Simulation summary

| Compound | Space group | Case | Method | Result | expt. |
|---|---|---|---|---|---|
| In2B2P3Sb | R3m | - | PET-MAD-S 1.6 (machine-learned potential) | elastic modulus C44 32.87 GPa; Poisson's ratio (Hill) 0.280; Vickers hardness H_V from an empirical formula 6.413 GPa; speed of sound (longitudinal, polycrystalline) 5.372 km s⁻¹; polycrystalline transverse sound velocity 2.968 km s⁻¹; θ_D^el 362.4 K | - |
| orthorhombic chromium monoboride | - | - | LDA | volume 8 A^3/atom | volume 8.50 Å³/atom (diffraction) |
| ordered MgMnSi0.25Ge0.75 | I4mm | - | PBEsol | net magnetization 0.6 μB/atom | - |
| TaCr2 intermetallic | Fd-3m | +0.75% biaxial strain in the (111) plane | HSE06 | calculated bandgap 0.0 eV | - |